tetragonal PbTiO3, +1.6% uniaxial strain along [110] by GW (G0W0@LDA) → computed minimum direct energy gap 3.495 eV
Pb2SbNbTe6 (No. 164) by PET-OMat-S (machine-learned potential) → volume 36.3 Å^3/atom
HfNiSi (F-43m), -1.5% biaxial strain in the (001) plane by PET-OMat-S (machine-learned potential) (remark: without LO-TO splitting) → highest-frequency Γ mode without LO–TO splitting 325 1/cm
In2PSb (No. 115) by PET-MAD-S 1.6 (machine-learned potential) → volume 30.1 Å^3/atom
NaAgCr2F8 (No. 71) by r2SCAN+rVV10 (remark: doubtful: it includes the strain energy of another functional's geometry) → E_f -2.74 eV atom⁻¹
SrInCrO4 (No. 107) by r2SCAN (remark: not the ground state) → volume 12.4 Å^3/atom
BaSrZr2O6 (No. 38), +1.2% biaxial strain in the (001) plane by r2SCAN → effective mass of electrons 0.57 m_e
GeInSbTe4, sheet by HSE06 (remark: doubtful) → conduction band minimum below the vacuum level 4.81 eV
HfOS (No. 198) by PBEsol → lattice parameter a 5.629 angstrom, ρ_calc 8.435 g/cm³, mean nearest-neighbour (NN) spacing 2.224 angstrom, smallest first-neighbour distance of hafnium 2.056 angstrom, largest Hf–ligand distance in the first coordination shell 2.056 angstrom; vs lab value: a = 5.682 Å (single crystal, X-ray diffraction)
PtPd2Cd (No. 12), +1.5% biaxial strain in the (100) plane by PBEsol → volume 15.9 Å^3/atom
mullite-type Bi2Fe2Al2O9 by PBE+U → magnetic moment 0.00 Bohr magnetons per atom
Zr2CN (No. 166), +1.5% biaxial strain in the (0001) plane by r2SCAN → near-Fermi-level density of states (DOS, window half-width ≈ 0.2 eV) 0.244 states/eV per atom, mean carrier speed at the Fermi energy 8.398 10⁵ m/s
Al4SbP3 (No. 215), +2% uniaxial strain along [001] by AM05 → strain energy 2.124 meV per atom, longitudinal stress in uniaxial tension (+) or compression (−) 1.566 GPa
CuO (No. 131) by PET-MAD-S 1.6 (machine-learned potential) (remark: without LO-TO splitting) → highest-frequency Γ mode without LO–TO splitting 544 1/cm; vs lab value: CuO (monoclinic tenorite, C2/c): highest zone-centre phonon = 633.5 cm⁻¹ (powder, in situ Raman)
InGaPSb (Pmm2), +2.4% biaxial strain in the (100) plane, other dimensions held by PBEsol → mean nearest-neighbour (NN) spacing 2.559 angstrom, smallest first-neighbour distance of antimony 2.670 angstrom, largest Sb–ligand distance in the first coordination shell 2.798 angstrom
Li (No. 229) by MACE-MPA-0 (machine-learned potential) → bulk modulus B_0 17 GPa; vs lab value: bulk modulus = 11.1 GPa (293 K)